DFT results

[rev-vdW-DF2] ordered BeBr0.5Cl1.5 (Cm, #8): CBM effective mass = 0.41 m₀
[PBE] VHfO4 (Pc, #7): incompressibility = 197 GPa
[r2SCAN] ordered Mg0.5Cd0.25Zn0.25O (Amm2, #38): polycrystalline shear wave velocity = 2.556 km/s, elastic Debye temperature θD = 361.5 K
[PBE] rock-salt SnSb: V/N = 29.6 Å³/atom [measured: volume = 28.79 Å³/atom (diffraction)]